Calculations on a neutral native oxygen interstitial in o-hafnium(IV) oxide (space group No. 29) (24-atom host supercell, Hf-rich regime) with PBEsol yield an E_f of 7.17 eV.

Calculations on NbWC (space group No. 156) with PBE yield a mean density of states in a window of roughly ±0.2 eV centred on EF of 0.357 states/eV per atom and an avg. Fermi velocity vF of 6.379 10⁵ m/s.

Calculations on a neutral tungsten-site vacancy in a sheet of NbWS₂Se₂ (36-atom simulation cell) with r2SCAN (remark: doubtful) yield an electron work function of 5.89 eV.

Calculations on NaBiS2 (space group I41/amd) with HSE06@PBE (remark: doubtful: the k-points may have missed a band edge, or a crossing of bands) yield a calculated band-gap energy of 1.09 eV. As measured, NaBiS2 (alloy, Fm-3m) has a band gap of 1.4 eV (nanostructure, optical absorption).

With PET-OMat-S+D3(BJ) (machine-learned potential), we obtain for a neutral germanium-on-silicon antisite (4-fold site) in ordered Ge₁.₅Si₁.₅N₄ (space group No. 166) (28-atom supercell, referenced to the pure elements) an E_f of 2.02 eV.

With PBE, we obtain for ordered Cd₀.₅Zn₀.₅O (space group No. 115) a unit-cell parameter a of 3.413 Å, a cell length c of 4.954 Å, a density of 6.036 g cm⁻³, a mean distance to the closest neighbouring atom of 2.063 Å and a mean separation ⟨d⟩ between cadmium and its 4 closest neighbors of 2.212 Å.

With PBEsol, we obtain for boron at the carbon position (site 2 of 2) in Si₃CGe₂ (space group No. 8) (25% B doping) a unit-cell parameter a of 12.26 Å, a b-axis length of 3.582 Å, a cell length c of 10.42 Å, a mean dopant–neighbour distance over the 4 closest atoms of 2.063 Å and a change in average atomic volume of 1.029 %.

With PBE0@PBE, we obtain for the (110) surface of zinc-blende GaP (space group F-43m) (5.8 Å film) an ionization energy of 6.16 eV. In experiments on it, the ionisation energy is 5.98 eV (single crystal, (110) face, 1x1 surface).

With r2SCAN, we obtain for NbP (space group I41md) (remark: doubtful) a calculated gap between the highest occupied and lowest unoccupied levels of 0.100 eV.

Calculations on the (010) facet of ordered Sn₀.₅Ge₀.₅O₂ (space group No. 65) (10.0 Å slab) with PBE yield a γ_surf of 1.00 J/m^2.

Calculations on the (110) facet of tiemannite (mercury(II) selenide) (6.6 Å slab) with MACE-MPA-0 (machine-learned potential) yield a γ_surf of 0.15 J/m^2.

Calculations on iodine at the sulfur position (next to 3 In) in ordered In₀.₅Ga₀.₅S₀.₅Se₀.₅ (space group No. 160) (site fraction 1/8) with r2SCAN+D3(BJ) yield a ΔE_sub of 1.58 eV.

With PBE, we obtain for the (010) facet of ordered AlP₀.₅As₀.₂₅Sb₀.₂₅ (space group No. 8) (4.1 Å slab) an ionization energy of 5.67 eV.

With PET-MAD-S 1.6 (machine-learned potential), we obtain for the (0001) surface of Mg3Au (space group P63/mmc) (17.0 Å film) a γ_surf of 0.95 J/m^2.

Calculations on a neutral copper-site vacancy in AgCuAl (space group No. 44) (27-atom supercell, referenced to the pure elements) with PBEsol yield an E_f of 0.43 eV.

With r2SCAN, we obtain for cubic BiAlO₃ a CBM effective mass of 0.21 m_0.

Calculations on the (112̄0) facet of BiInAsSb (space group No. 160) (6.2 Å slab) with r2SCAN (remark: doubtful) yield a mean density of states in a window of roughly ±0.2 eV centred on EF of 0.498 states/eV per atom.

With PW91, we obtain for MoOSe (space group No. 198) (remark: doubtful: the average over energy may be far from the value at the Fermi level itself, and can even change the other way) a mean density of states in a window of roughly ±0.4 eV centred on EF of 0.838 states/eV per atom.

Calculations on FePd₂Ni₄ (space group No. 12) with PET-OMat-S (machine-learned potential) yield a lowest zone-centre optic mode frequency (negative when imaginary) of 107.2 1/cm.

With PBEsol, we obtain for silicon at the phosphorus position in ordered AlP₀.₅Sb₀.₅ (space group No. 156) (11.1% Si doping) a unit-cell parameter a of 4.080 Å, a cell length c of 6.837 Å, a mean dopant–neighbour distance over the 4 closest atoms of 2.436 Å and a change in average atomic volume of 0.213 %.

Calculations on a neutral aluminum-site vacancy in α-lithium aluminium oxide (52-atom simulation cell) with HSE06 yield a calculated largest eigenvalue gap in the neighborhood of the Fermi level of 6.867 eV, a calculated gap between the highest occupied and lowest unoccupied levels of 0.861 eV, a M_tot per cell of 3 μB and a highest spin moment of any atom of 0.393 μB.

Calculations on the (101̄0) facet of In₃AsSb₂ (space group No. 164) (14.2 Å slab) with PBEsol yield a γ_surf of 0.58 J/m^2.

With LDA, we obtain for the (311) facet of face-centered cubic gold (12.5 Å slab) a mean density of states in a window of roughly ±0.2 eV centred on EF of 0.310 states/eV per atom.

With PBE, we obtain for ordered Sn₀.₅Si₀.₅O₂ (space group No. 3) a unit-cell parameter a of 5.853 Å, a b-axis length of 5.143 Å, a cell length c of 9.483 Å, a density of 3.679 g cm⁻³, a mean distance to the closest neighbouring atom of 1.724 Å and a lattice angle β of the conventional cell of 91.57 degrees.